First-principles data

monoclinic K<sub>4</sub>CuAlF<sub>8</sub> (space group C2/m), -2% biaxial strain in the (001) plane
functional: PET-OMat-S (machine-learned potential)
volume: 16.0 Å^3/atom

rhombohedral Ni3Se2 (space group R32), -1.5% biaxial strain in the (0001) plane
functional: r²SCAN
volume: 14.6 Å^3/atom
measured: unstrained Ni3Se2 (R32): volume 15.22 Å³/atom (diffraction)